DFT results

Task: estimate the r²SCAN result for neutral antisite Si on the C sublattice (site 2 of 8) in HfSi7C8 [Pm, monoclinic] (32-atom cell, from the pure elements).
Answer: E_form 4.35 eV

Q: What does WC give for the neutral As self-interstitial in SrNi2As2 [I4/mmm, tetragonal] (under +1.2% of biaxial strain in the (001) plane (on the ordered crystal's own axes), 25-atom cell)?
A: The density of states N(E) averaged over approximately EF ± 0.4 eV is 0.614 states/eV per atom.

Q: What does GGA-PBE give for a Ga-for-Zn substitution (site 3 of 5) in CdZn5S3Se3 [P3m1, trigonal] (20% Ga)?
A: The calculated HOMO-LUMO energy gap ΔEHL is 0.000 eV.

Q: What does GGA-PBE give for InGa2SbAs2(11-20) [P3m1, trigonal] (10.7 Å film)?
A: The surface energy per unit area is 0.43 J m⁻².

Q: What does GGA-PBEsol give for indium bismuthide(100) [P4/nmm, tetragonal] (12.2 Å film)?
A: The surface energy per unit area is 0.49 J m⁻².

Q: What does GGA-PBE give for Ba2SrCa15 [C2/m, monoclinic]?
A: The density of states N(E) averaged over approximately EF ± 0.4 eV is 1.273 states/eV per atom and the excess enthalpy over a mechanical mixture of C2/m SrCa5 and C2/m BaCa5 is 0.095 meV atom⁻¹.

Q: What does PBEsol+D3 give for a 2D form of ordered GaTe0.5Se0.5 [R3m, rhombohedral] (3 layers)?
A: The calculated Eg (direct) is 0.611 eV.
In experiments on GaTe0.5Se0.5 (alloy, monoclinic, C2/m), the band gap is 1.8 eV (nanostructure, photoluminescence).

Q: What does PBE0@PBE give for a neutral O vacancy (site 2 of 4) in Hf4SnGeSi2O16 [P-4m2, tetragonal] (24-atom cell)?
A: The calculated largest energy gap near the Fermi level is 4.240 eV and the calculated HOMO-LUMO energy gap ΔEHL is 4.240 eV.

Q: What does MACE-MPA-0 (machine-learned potential) give for NaPb2LaTi4O12 [P-42m, tetragonal]?
A: The ΔEf is -2.81 eV/atom.

Task: estimate the HSE result for PbZnTe2 [P63mc, hexagonal].
Answer: calculated Eg (direct) 1.031 eV

Task: estimate the SCAN result for CsCrAsPTe7 [P1, triclinic] (remark: doubtful).
Answer: electron band mass 0.34 m0

Q: What does GGA-PBE give for alpha-quartz silica [P3221, trigonal]?
A: The calculated largest energy gap near the Fermi level is 5.789 eV and the calculated HOMO-LUMO energy gap ΔEHL is 5.789 eV.
Experiment gives it a band gap of 9.0 eV (quartz, approximate).

Task: estimate the r²SCAN result for Mg2TiSiO6 [R3, rhombohedral] (remark: doubtful: it includes the strain energy of another functional's geometry).
Answer: excess enthalpy over a mechanical mixture of R3c MgSiO3 and R3c MgTiO3 -3.427 meV atom⁻¹

Task: estimate the PBE+D3 result for a Ge-for-Ga substitution in ordered Ga0.5Al1.5O3 [R-3, rhombohedral] (1 in 4) (remark: doubtful: it includes the strain energy of another functional's geometry).
Answer: substitution energy E_sub 2.87 eV

Q: What does HSE06@PBE give for WSeTe [P-3m1, trigonal]?
A: The calculated largest energy gap near the Fermi level is 1.094 eV and the calculated HOMO-LUMO energy gap ΔEHL is 1.094 eV.

Q: What does PET-OMat-S (machine-learned potential) give for HfZrGeSi3 [C2, monoclinic]?
A: The atomic volume is 16.9 Å^3/atom.